Calculated properties

the Ti3O(0001)/Hf3AlN(010) interface was studied in r2SCAN+rVV10, where its interface separation energy equals 4.02 J m⁻², its shortest interatomic distance across the interface equals 2.70 Å and its Φ(Ti3O) − Φ(Hf3AlN) equals 0.498 eV.
Within r2SCAN+rVV10 with HSE06 band edges, Cu(001) on SrO-ended SrTiO3(001) (cubic perovskite structure) is found to have a Φ_Bn of 0.550 eV.
Within r2SCAN+rVV10 with HSE06 band edges, an ilmenite-type CaSnO3(01-12)/cubic ZrO2(111) heterostructure is found to have a valence band step from ZrO2 to CaSnO3 of -0.552 eV and a conduction band step from ZrO2 to CaSnO3 of -0.744 eV.
Within r2SCAN, IrGe on AlAs(001) is found to have an areal energy density of the interface of 1.02 J m⁻².
Within HSE06, orthorhombic Cu2SiS3 [Cmc21] is found to have a calculated minimum direct band gap of 2.63 eV. As measured, Cu2SiS3 (Cc) has a band gap of 2.56 eV (powder).
PbO on SnSb2Te4 was studied in r2SCAN+rVV10, where its E_b equals 12.8 meV/Å² and its interfacial distance equals 3.66 Å.
a TeO3(0001)/MoSe2(0001) heterostructure was studied in r2SCAN+rVV10 with HSE06 band edges, where its valence band step from MoSe2 to TeO3 equals -2.93 eV and its conduction band step from MoSe2 to TeO3 equals -1.19 eV.
a vertical SnS2/ZrNCl heterostructure of monolayers was studied in r2SCAN+rVV10, where its E_b equals 12.3 meV/Å², its interfacial distance equals 3.40 Å and its interface dipole energy equals 0.0313 eV.
P63/mmc Ti(10-10) on Fm-3m YH2(111) was studied in r2SCAN+rVV10, where its interface separation energy equals 2.25 J m⁻², its shortest interatomic distance across the interface equals 1.90 Å and its Φ(Ti) − Φ(YH2) equals 0.966 eV.
the WSi2–Ge(111) interface was studied in r2SCAN, where its areal energy density of the interface equals 1.77 J m⁻².
Within r2SCAN+rVV10 with HSE06 band edges, an AlInP2(100) [zincblende (110)]/AlGa3N4(010) [wurtzite (11-20)] heterostructure is found to have a valence band step from AlGa3N4 to AlInP2 of 1.36 eV and a conduction band step from AlGa3N4 to AlInP2 of -0.183 eV.
a Li2Se(110)/CaTiO3(100) heterostructure was studied in r2SCAN+rVV10 with HSE06 band edges, where its valence band step from CaTiO3 to Li2Se equals 2.03 eV and its conduction band step from CaTiO3 to Li2Se equals 1.78 eV.
the Ag(111)/Ge2Sb2Te5(0001) interface was studied in r2SCAN+rVV10, where its shortest interatomic distance across the interface equals 2.79 Å and its interface dipole potential equals 0.351 eV.
Within r2SCAN+rVV10, the SrZn2P2(0001)/hexagonal MoTe2(0001) interface is found to have an interface separation energy of 0.381 J m⁻², a shortest interatomic distance across the interface of 3.22 Å and an interface dipole potential of 0.290 eV.
Within r2SCAN+rVV10 with HSE06 band edges, WTeSe on WSeTe (remark: this method failed a lab check: barrier for holes) is found to have a valence band step from WTeSe to WSeTe of 0.677 eV.
Within r2SCAN+rVV10, a vertical BiOCl/PtSTe heterostructure of monolayers is found to have an E_b of 12.4 meV/Å², an interfacial distance of 3.59 Å and an interface dipole energy of -0.0227 eV.
the ZnTe(110)/Cu2SnS3(010) interface was studied in r2SCAN+rVV10, where its interface separation energy equals 0.495 J m⁻², its shortest interatomic distance across the interface equals 2.38 Å and its interface dipole potential equals -0.212 eV.
Fm-3m Rb2Te(111) on Fd-3m CoCr2O4(111) was studied in r2SCAN+rVV10 with HSE06 band edges, where its valence band step from CoCr2O4 to Rb2Te equals 0.294 eV and its conduction band step from CoCr2O4 to Rb2Te equals -1.04 eV.
the MnO2(110)/CuGaSe2(101) interface was studied in r2SCAN+rVV10, where its interface separation energy equals 1.28 J m⁻², its shortest interatomic distance across the interface equals 1.92 Å and its interface dipole potential equals 2.14 eV.
Within r2SCAN+rVV10 with HSE06 band edges, a HfGeO4(001)/CaO(100) heterostructure is found to have a valence band step from CaO to HfGeO4 of -3.02 eV and a conduction band step from CaO to HfGeO4 of -2.09 eV.
Within r2SCAN+rVV10, monolayer PdSe2 on a ZrC(100) electrode (remark: the sheet didn't stay whole) is found to have an unrelaxed work of separation W_sep of 1.10 J m⁻², a vertical separation d_z at the interface of 2.62 Å, a contact work function of 4.00 eV and a change in vacuum level upon adsorption of the 2D material of 0.969 eV.
P6/mmm ZrB2(11-20) on Fd-3m Gd2Sn2O7(110) was studied in r2SCAN+rVV10 with HSE06 band edges (remark: this method failed a lab check: a barrier's change between two metals on one substrate; 4f levels left out), where its Φ_Bn equals 1.16 eV and its Φ_Bp equals 3.39 eV.
Within r2SCAN+rVV10, the Zr(0001)/PbF2(111) interface is found to have a shortest interatomic distance across the interface of 2.10 Å and an interface dipole potential of 0.445 eV.
Ir3Ta on amorphous ZrO2 was studied in r2SCAN with HSE06 band edges (remark: a learned potential made the glass; doubtful), where its Φ_Bp equals 3.40 eV.
Within r2SCAN+rVV10 with HSE06 band edges, a TiO2(110) [P42/mnm]/BaSnO3(110) heterostructure, coincidence cell 2 is found to have a valence band step from BaSnO3 to TiO2 of 0.923 eV and a conduction band step from BaSnO3 to TiO2 of 1.71 eV.
P63/mmc Ti2AlC(0001) on P21/c Mg3P2O8(011) was studied in r2SCAN+rVV10 with HSE06 band edges (remark: this method failed a lab check: a barrier's change between two metals on one substrate), where its Φ_Bn equals 2.25 eV and its Φ_Bp equals 5.00 eV.
Within r2SCAN+rVV10, the BiOF(001)/tetragonal HfO2(001) interface is found to have an interface separation energy of 0.940 J m⁻², a shortest interatomic distance across the interface of 2.35 Å and an interface dipole potential of -1.71 eV.
Within r2SCAN+rVV10, the MoSi2(110)/hexagonal MoTe2(0001) interface, coincidence cell 2 (remark: this method failed a lab check: work of separation) is found to have an interface separation energy of 0.801 J m⁻².
Within r2SCAN+rVV10 with HSE06 band edges, Fm-3m Au(111) on Fm-3m ThO2(111) (remark: this method failed a lab check: a barrier's change between two metals on one substrate) is found to have a Φ_Bn of 3.17 eV and a Φ_Bp of 2.86 eV.
cubic BaTaO3 [Pm-3m] was studied in r2SCAN, where its r²SCAN adhesion energy per unit area on copper (001) equals 1.53 J m⁻² and its r2SCAN wetting ratio with Cu(001) equals 0.44.
MgI2 on GeS was studied in r2SCAN+rVV10 with HSE06 band edges (remark: this method failed a lab check: barrier for holes), where its valence band step from MgI2 to GeS equals 1.31 eV.
Within r2SCAN+rVV10, the B13C2(01-12)/cubic ZnS(110) interface is found to have a shortest interatomic distance across the interface of 1.92 Å and an interface dipole potential of -0.0429 eV.